| crystal | symmetry | case | experimental value | method | remark | result |
|---|---|---|---|---|---|---|
| orthorhombic Zr3BeO | No. 63 | (023) surface | - | DFT (r2SCAN) | - | surface energy γ 1.84 J/m² |
| tetragonal manganese thiogallate | No. 82 | - | band gap 3.47 eV (single crystal, in the basal plane, spectroscopic ellipsometry) | hybrid DFT (HSE06) | - | theoretical minimum vertical gap between the valence and conduction bands 3.58 eV |
| tetragonal Nb5S2 | No. 139 | - | - | r2SCAN+D4 | - | rigidity modulus 33 GPa; Young modulus 89 GPa |
| monoclinic RbNaTiO3 | No. 15 | - | - | hybrid DFT (HSE06) | - | theoretical minimum vertical gap between the valence and conduction bands 5.44 eV; theoretical energy gap including spin-orbit interaction 5.38 eV; density ρ 3.77 g/cm^3; formation energy ΔE_cp relative to the most competing phases -12 meV atom⁻¹ |
| BaMg2S3 | Immm | (010) surface | - | r2SCAN+rVV10 | - | E_vac − E_CBM (semilocal DFT) 2.89 eV; semi-local DFT ionization potential (IP) 5.21 eV |
| CaH2P2O7 | C2/c | - | - | DFT (r2SCAN) | - | density ρ 2.50 g/cm^3; formation energy ΔE_cp relative to the most competing phases -8 meV atom⁻¹; atomization energy per atom 5.11 eV atom⁻¹ |
| tetragonal MgCd2ZnS4 | No. 121 | - | - | r2SCAN+rVV10 | - | rigidity modulus 20 GPa; Young modulus 56 GPa |
| tetragonal Mg2Ir5GeB2 | No. 127 | hydrogen interstitial defect | - | DFT (r2SCAN) | - | binding energy (BE) of one additional H atom -0.61 eV; change in cell volume induced by one extra hydrogen atom 3.1 Å^3; net spin moment change of the simulation cell after inserting one hydrogen atom 0.00 μB |
| orthorhombic La4Pd3Cu | No. 25 | - | - | DFT (r2SCAN) | - | bulk modulus B_0 64 GPa |
| orthorhombic Sc3SeS2 | No. 71 | - | - | r2SCAN+rVV10 | - | bulk modulus B_0 102 GPa |
| HfTaC2 | R-3m | (10-14) surface | - | RPBE | - | ΔE_O (RPBE) 0.29 eV |
| triclinic ordered InTe0.5S2.5 | No. 1 | - | - | DD-r2SCANH with spin-orbit coupling | - | theoretical band gap 2.81 eV |
| orthorhombic HfIrZn | No. 63 | - | - | DFT (r2SCAN) | - | density ρ 14.48 g/cm^3; formation energy ΔE_cp relative to the most competing phases -92 meV atom⁻¹; atomization energy per atom 5.83 eV atom⁻¹; electronic DOS g(E_F) 0.33 per eV per atom |
| zinc-blende Ge0.5Si0.5 | No. 216 | (110) surface | - | G0W0@r2SCAN, with the vacuum from r2SCAN | - | EA (G0W0) 4.35 eV; ionisation energy of the most stable surface (G₀W₀) 5.60 eV |
| MoSi2-type Zr2Pd | I4/mmm | (110) surface, slab: large | - | RPBE | - | ΔE_O (RPBE) -2.80 eV; CO adsorption energy (RPBE) -3.09 eV; O adsorption energy minus CO adsorption energy (RPBE) 0.296 eV |
| double perovskite Sr2CoTeO6 | - | - | - | a search for hops corrected in HSE06 (with a learned potential, which alone relaxed some or all structures) | here with no correction for the supercell's size | E_m(V_O) along the lowest-barrier path (HSE06) 1.57 eV |
| cubic V6AuSi | No. 200 | - | - | r2SCAN+rVV10 | the magnetic order is undecided | magnetization M 0.40 μB per atom |
| La3SnN2 | Pmmn | neutral N vacancy | - | DFT (r2SCAN) | - | change in total cell magnetization due to one vacancy 0.00 μB |
| spinel cadmium ferrite | No. 227 | start: r²SCAN | - | spin-polarised G0W0@r2SCAN (with PBEsol+U's spin-orbit coupling added) | - | fundamental gap from one-shot GW on top of r2SCAN with SOC included 2.83 eV; CBM exchange splitting Δ_ex (G₀W₀/r²SCAN + SOC) 0.00 eV; spin-orbit-corrected offset of the lowest empty d level above E_C in single-shot GW starting from r2SCAN 0.00 eV |
| orthorhombic BaIn2Sb4 | No. 62 | compare: mixture | band gap 0.1 eV (approximate) | RPBE | - | E_g (RPBE) 0.20 eV |
| Nb3Mo | P4/mmm | (103) surface | - | DFT (r2SCAN) | - | work function Φ 4.18 eV |
| monoclinic CdCo7B16O32 | No. 5 | - | - | r2SCANh | - | cell volume per atom 8.0 A^3/atom |
| rhombohedral Ir3Te8 | - | - | - | DFT-PBEsol | - | cell volume per atom 23.9 A^3/atom |
| SrCa3Sn4O12 | Pm | - | - | DFT (r2SCAN) | - | heat of formation -2.49 eV atom⁻¹ |